Computed values

r2SCAN gives Cd2ZnS2Se [Imm2, orthorhombic] a cell volume per atom of 24.4 Å^3/atom. HISS gives Ti2CuAl3 [Cmmm, orthorhombic] a cell volume per atom of 15.0 Å^3/atom. r2SCAN predicts that NaLaIn2Cl6 [R3, rhombohedral] has a density of 3.160 g/cc, a mean nearest-neighbour distance of 2.844 angstrom, a unit-cell parameter a of 7.682 angstrom, a unit-cell edge length c of 18.64 angstrom and an average nearest-neighbor distance at the 4-coordinate Cl site of 3.010 angstrom. PBEsol predicts that Ti2W [I4/mmm, tetragonal] has an elastic Debye temperature θD of 278.3 K. PBEsol gives Ta3TiVN5 [P3m1, trigonal] a formation energy of -1.37 eV atom⁻¹. r2SCAN gives Rh2In3 [P-3m1] (at 16 GPa) a lowest optical phonon frequency at Γ (imaginary shown as negative) of 121.9 cm⁻¹. HSE06 gives NiPt3Cu8 [P-3m1, trigonal] a formation energy of -0.11 eV atom⁻¹. LDA gives CrGe [P213, cubic] (ε_biax = +1.5% in the (001) plane) a cell volume per atom of 12.8 Å^3/atom. DD-r2SCANH gives SrO3 [Aea2] a theoretical lowest direct band-gap energy E_dir of 6.568 eV. mBEEF predicts that HfOsCoGa [F-43m, cubic] has a D(E) averaged from about 0.2 eV below to about 0.2 eV above EF of 0.206 states/eV per atom and an average Fermi velocity of 1.962 10⁵ m/s. PET-OMAD-S+D3(BJ) (machine-learned potential) gives RbSr2TlI6 [R3, rhombohedral] an incompressibility of 17 GPa. HSE06 predicts that LaNiSb2 [P4/nmm, tetragonal] (biaxially strained by +1% in the (110) plane, cell otherwise fixed) has a theoretical electronic band gap of 0.00 eV. r2SCAN gives Hf4N2AsSb [P-6m2, hexagonal] a formation energy of -1.24 eV atom⁻¹. r2SCAN gives Ba2OTe [P4/nmm] (+1.5% shear strain between [001] and [100]) (remark: without LO-TO splitting) a top zone-centre optical mode of 372 cm⁻¹. PBEsol predicts that VRuGe [P-6m2] (on the lattice of NbRuGe) has an in-plane ρλ product of 13.64 10⁻¹⁶ Ω m² and a ρλ along the c-axis of 6.127 10⁻¹⁶ Ω m². PET-OMAD-S (machine-learned potential) predicts that PtSb2 [Pnnm, orthorhombic] (remark: without LO-TO splitting) has a top zone-centre optical mode of 196 cm⁻¹. In the lab, PtSb2 (Pa-3) shows a highest zone-centre phonon of 202 cm⁻¹ (single crystal, 295 K, far-infrared reflectivity).